Computed values

Task: estimate the r2SCAN+rVV10 result for zincblende TaC.
Answer: incompressibility 240 GPa
When TaC (Fm-3m) is measured, the bulk modulus is 330 GPa (298 K, isothermal).

Task: estimate the LDA result for L10 NiCu [P4/mmm] (-0.8% biaxial strain in the (001) plane) (remark: without LO-TO splitting).
Answer: highest optical phonon frequency at Γ 300 1/cm

Q: What does PBE+U give for Tl₂Cr₄O₉ [P3̄c1]?
A: The largest on-site spin moment is 2.980 μB.

Task: estimate the HSE06@PBE result for ordered Mg₂Sn₀.₅Si₀.₅O₄ [P3m1] (+1.5% [0001] uniaxial strain).
Answer: computed minimum direct band gap 4.642 eV

Task: estimate the HSEsol result for Sc₂InN₃ [P4/mmm] (under uniaxial strain of +4.5% in the [001] direction, other dimensions fixed) (remark: doubtful: the step to a band edge, which was taken from another method's bands, may not hold here).
Answer: computed band gap 1.23 eV

Q: What does GGA-PBEsol give for AlSb [F-43m]?
A: The V/N is 29.3 Å³/atom.
Experiment gives it a volume of 28.86 Å³/atom (diffraction).

Task: estimate the PET-OMat-S (machine-learned potential) result for InScNAs [P3m1].
Answer: formation energy -0.59 eV per atom

Q: What does GGA-PBE give for BaPbZr₂O₆ [P4/mmm]?
A: The formation energy is -2.88 eV per atom.

Task: estimate the GGA-PBEsol result for VNbO4 [I-4m2] (no spin).
Answer: cell length a 3.901 Å, c-axis lattice parameter 8.544 Å, density ρ 5.310 g/cm^3 and average distance from each atom to its closest neighbor 1.953 Å

Task: estimate the MACE-MPA-0 (machine-learned potential) result for Ni₃Pd [Fm3̄m] (under 4 GPa pressure).
Answer: V/N 11.9 Å³/atom

Task: estimate the GGA-PBE result for ordered Ga₀.₅Al₁.₅O₃ [Cm].
Answer: computed minimum direct band gap 3.708 eV
In experiments on Ga0.5Al1.5O3 (alloy, R-3c), the band gap is 7.88 eV (film, XPS energy-loss onset).

Task: estimate the r²SCAN result for AgNiPI [R3m] (remark: doubtful: it includes the strain energy of another functional's geometry).
Answer: formation energy 0.08 eV per atom

Task: estimate the GGA-PBE result for Pb2MgMoO6 [I4/m].
Answer: average electron effective mass 1.02 mₑ

Task: estimate the r²SCAN result for Sr2SnS4 [Ama2] (+2% uniaxial strain along [100]).
Answer: first-shell S bond distance (max.) 2.425 Å and average strain perpendicular to the loading direction -0.626 %

Task: estimate the LDA result for CuGaSeTe [I2₁2₁2₁].
Answer: V/N 23.3 Å³/atom

Task: estimate the PET-MAD-S 1.6 (machine-learned potential) result for TaPbSe₂ [P6̄m2] (-1% [112̄0] uniaxial strain).
Answer: V/N 24.6 Å³/atom
Measurements on unstrained TaPbSe2 (P-6m2) find a volume of 23.96 Å³/atom (diffraction).

Task: estimate the WC result for In₄Ga₃As₇ [R3m] (43% unlike-species pairs, R3m ordering) (remark: doubtful: it includes the strain energy of another functional's geometry).
Answer: formation energy -0.23 eV per atom

Task: estimate the GGA-PBE result for LiTaO₃ [C2/c] (-3% biaxial strain in (100), no Poisson relaxation).
Answer: average distance from each atom to its closest neighbor 1.948 Å, shortest Li–X distance (X in the first shell) 1.929 Å and first-shell Li bond distance (max.) 2.123 Å

Task: estimate the GGA-PBE result for Hf3Zr3Al6C10 [P3m1] (+1.5% biaxial strain in the (11-20) plane).
Answer: V/N 12.4 Å³/atom

Task: estimate the GGA-PBEsol result for cubic perovskite PbSnO3 [Pm-3m].
Answer: V/N 13.4 Å³/atom
As measured, PbSnO3 (Fd-3m) has a volume of 15.39 Å³/atom (diffraction).

Q: What does GGA-PBEsol give for InNbO₄ [I4̄m2] (constrained to the ScNbO₄ lattice)?
A: The average distance from each atom to its closest neighbor is 1.978 Å and the average distance from the In site to its 6 nearest neighbors is 2.121 Å.

Task: estimate the GGA-PBE result for a 2D form of ZnSnS₂ (remark: doubtful).
Answer: electron affinity 4.33 eV

Q: What does HSEsol give for Cd5S3Se2 [R3m] (+3% biaxial strain in the (0001) plane, other dimensions held)?
A: The computed minimum direct band gap is 1.499 eV.

Q: What does GGA-PBEsol give for Cs3AuTe [P63/mmc]?
A: The orientationally averaged effective hole mass (harmonic average) is 2.680 mₑ.